orthorhombic iron tetraboride, (010) surface plane, 7.9 Å thick film; r2SCAN; magnetic moment 0.11 μB per atom
CoFe, (010) film, about 10 Å thick ({110} on the underlying cubic axes), with W for the outermost Fe; PBEsol; magnetic moment 1.32 μB per atom
B2 HfCo (Pm-3m), (110) surface, 8.8 Å film; rev-vdW-DF2 (remark: not the ground state); magnetic moment 0.00 μB per atom
Fe₃Sn, film, in (0001) orientation,, about 8 Å thick, with gallium in place of the outermost tin; r2SCAN; magnetic moment 1.97 μB per atom
GeNiSi, (110) film, about 8 Å thick, with Fe for the outermost Si; PBEsol; magnetic moment 0.51 μB per atom
HfCoSi (F4̄3m, #216), (110) surface plane, 4.1 Å thick film; PBE; magnetic moment 0.00 μB per atom
Co₄GeSi₃ (Amm2, #38); LDA; magnetic moment 0.13 μB per atom
dhcp Co (P63/mmc); PBEsol; magnetic moment 1.61 μB per atom; vs experiment: Co (fcc, Fm-3m): saturation moment per atom = 1.7 μB (approximate value)
FeNiB₂ (Amm2, #38), (010) surface plane, 7.0 Å thick film; LDA; magnetic moment 0.11 μB per atom
iron(III) tellurate (P4₂/mnm, #136); HSEsol; magnetic moment 0.22 μB per atom
iron monoboride (Cmcm, #63), (001) surface plane, 10.3 Å thick film; r2SCAN; magnetic moment 0.95 μB per atom
B20-type manganese monogermanide, (001) surface plane, 4.7 Å thick film; PBEsol; magnetic moment 1.25 μB per atom
RuCoGeSi, film, in (100) orientation,, thickness: approx. 14 Å, indexing: ordered cell, substitution: Pb for outermost Ge; PBEsol; magnetic moment 0.07 μB per atom
CoCu2 (I4/mmm), (100) surface, 3.7 Å film; r2SCAN; magnetic moment 0.66 μB per atom
MnSb (P63/mmc), (11-20) surface, 4.0 Å film; r2SCAN; magnetic moment 1.69 μB per atom
Ti2HgSn, (110) film, about 7 Å thick ({101} on the underlying tetragonal axes), with Zn for the outermost Hg; PBEsol; magnetic moment 0.27 μB per atom
TaTiO₄ (Cmmm, #65); PBE; magnetic moment 0.11 μB per atom
RhCo (R3̄m, #166), (101̄0) surface plane, 3.8 Å thick film; PBE; magnetic moment 1.43 μB per atom
Mn₂VPO₇ (Cm, #8); PBE0; magnetic moment 0.91 μB per atom
V₃MoO₆ (R3, #146); r²SCAN+rVV10 (remark: doubtful: the run may have ended in a false, metastable or unconverged electronic or spin state); magnetic moment 0.63 μB per atom
MnFe₂Co₂ (C2/m, #12); PBEsol; magnetic moment 2.14 μB per atom
MgMn₆Ge₆ (P6/mmm, #191); PBEsol; magnetic moment 0.87 μB per atom; vs experiment: saturation moment per atom = 0.9385 μB (polycrystal, in a saturating field, 5 K, magnetisation at 9 T)
FePd (R-3m), (10-10) surface, 5.5 Å film; PBE; magnetic moment 1.66 μB per atom
CoNi₃ (P6₃/mmc, #194), (0001) surface plane, 6.0 Å thick film; PBEsol; magnetic moment 0.99 μB per atom
CsCl-type iron monoaluminide, (110) surface plane, 6.0 Å thick film; PBE; magnetic moment 0.83 μB per atom
nickel (Im3̄m, #229); WC; magnetic moment 0.48 μB per atom; vs experiment: Ni (bcc, Im-3m): saturation moment per atom = 0.52 μB (film under 3.5 nm thick on GaAs(001))
L10 CoNi, (110) surface plane, 10.3 Å thick film; r2SCAN; magnetic moment 1.29 μB per atom
TaTiCo₆Al₄ (Pmm2, #25); r2SCAN; magnetic moment 0.28 μB per atom
VNbSe₄ (Cmmm, #65); LDA; magnetic moment 0.01 μB per atom
CdNiSe₂ (R3m, #160); r2SCAN; magnetic moment 0.40 μB per atom
Mn₃Au₃Sn₂ (Amm2, #38); AM05; magnetic moment 1.44 μB per atom
CoCuO4 (Cmmm), (100) surface, 9.1 Å film; revPBE (remark: doubtful: the run may have ended in a false, metastable or unconverged electronic or spin state); magnetic moment 0.19 μB per atom